## cubic perovskite strontium metasilicate
DFT-HSE06 results
calculated smallest valence-to-conduction band separation at the same k-point: 5.41 eV

## SnVO$_{4}$ in I4$_{1}$md
DFT-HSE06 results
calculated smallest valence-to-conduction band separation at the same k-point: 2.74 eV
calculated E$_{gap}$ with SO coupling: 2.74 eV

## Cu$_{3}$SI in Pnma
DFT-HSE06 results
calculated smallest valence-to-conduction band separation at the same k-point: 1.72 eV

## Ba$_{4}$PbO$_{6}$ in R$\bar{3}$c
DFT-HSE06 results
calculated smallest valence-to-conduction band separation at the same k-point: 3.26 eV
calculated E$_{gap}$ with SO coupling: 3.27 eV

## Cs$_{2}$LiPSe$_{4}$ in Fddd
DFT-HSE06 results
calculated smallest valence-to-conduction band separation at the same k-point: 2.86 eV
calculated E$_{gap}$ with SO coupling: 2.86 eV

## osmium disilicide (OsSi$_{2}$) in Cmce
DFT-HSE06 results
calculated smallest valence-to-conduction band separation at the same k-point: 1.56 eV
calculated E$_{gap}$ with SO coupling: 1.40 eV
lab value: band gap 1.4 eV (β-FeSi2 type, orthorhombic, 300 K, indirect)

## cation-ordered wurtzite Zn$_{3}$WN$_{4}$
DFT-HSE06 results
calculated smallest valence-to-conduction band separation at the same k-point: 4.08 eV

## 6H-Ba$_{3}$SrTa$_{2}$O$_{9}$
DFT-HSE06 results
calculated smallest valence-to-conduction band separation at the same k-point: 5.75 eV

## GeSb2Te4 in R3m
DFT-HSE06 results
calculated smallest valence-to-conduction band separation at the same k-point: 0.45 eV
calculated E$_{gap}$ with SO coupling: 0.00 eV

## MgZn4O5 in P3m1
HSE06+D3 results
calculated smallest valence-to-conduction band separation at the same k-point: 2.76 eV
mass per unit volume: 5.22 g cm⁻³
signed distance to the hull of all other phases (positive above): 33 meV atom⁻¹
lab value: Zn0.8Mg0.2O (alloy, Fm-3m): smallest direct gap 4.73 eV (film, abstract says band gap)

## Ge$_{2}$TeSe in Pm
DFT-r2SCAN results
calculated smallest valence-to-conduction band separation at the same k-point: 0.10 eV
calculated E$_{gap}$ with SO coupling: 0.00 eV

## scandium sesquiselenide (Sc$_{2}$Se$_{3}$) in Fddd
DFT-HSE06 results
calculated smallest valence-to-conduction band separation at the same k-point: 1.48 eV
calculated E$_{gap}$ with SO coupling: 1.30 eV
mass per unit volume: 4.48 g cm⁻³
signed distance to the hull of all other phases (positive above): -120 meV atom⁻¹
lab value: band gap 2.13 eV, density 4.55 g/cm³ (Sc2S3 type, orthorhombic, 298 K)

## Mg$_{2}$ZnTe$_{3}$ in Cc
DFT-HSE06 results
calculated smallest valence-to-conduction band separation at the same k-point: 2.84 eV

## CdSiN$_{2}$ in Pna2$_{1}$
DFT-HSE06 results
calculated smallest valence-to-conduction band separation at the same k-point: 3.38 eV
mass per unit volume: 5.93 g cm⁻³
signed distance to the hull of all other phases (positive above): 82 meV atom⁻¹

## LuBiTe$_{3}$ in R$\bar{3}$m
DFT-HSE06 results
calculated smallest valence-to-conduction band separation at the same k-point: 1.44 eV
calculated E$_{gap}$ with SO coupling: 0.13 eV

## YMoO$_{3}$ in Pnma
DFT-HSE06 results
calculated smallest valence-to-conduction band separation at the same k-point: 2.67 eV

## ScSb$_{3}$Te$_{6}$ in R$\bar{3}$m
DFT-HSE06 results
calculated smallest valence-to-conduction band separation at the same k-point: 1.10 eV
calculated E$_{gap}$ with SO coupling: 0.86 eV

## In3AlP4 in P-43m
DFT-HSE06 results
calculated smallest valence-to-conduction band separation at the same k-point: 2.01 eV
calculated E$_{gap}$ with SO coupling: 1.98 eV
lab value: In3AlP4 (alloy, P63mc): band gap 2.05 eV (nanostructure, 300 K, cathodoluminescence)

## AgCdAsO$_{4}$ in Pnma
DFT-HSE06 results
calculated smallest valence-to-conduction band separation at the same k-point: 2.46 eV

## tungsten hexaazide (W(N$_{3}$)$_{6}$) in P$\bar{3}$
DFT-HSE06 results
calculated smallest valence-to-conduction band separation at the same k-point: 2.73 eV

## Ag$_{2}$CdSnSe$_{2}$S$_{2}$ in C2
DFT-HSE06 results
calculated smallest valence-to-conduction band separation at the same k-point: 1.02 eV

## LaBi$_{3}$S$_{6}$ in P2$_{1}$/m
DFT-HSE06 results
calculated smallest valence-to-conduction band separation at the same k-point: 2.02 eV
calculated E$_{gap}$ with SO coupling: 1.27 eV

## HgZnO$_{2}$ in R$\bar{3}$m
DFT-HSE06 results
calculated smallest valence-to-conduction band separation at the same k-point: 2.32 eV

## tetragonal yttrium(III) phosphate
DFT-HSE06 results
calculated smallest valence-to-conduction band separation at the same k-point: 8.10 eV
lab value: band gap 8.1 eV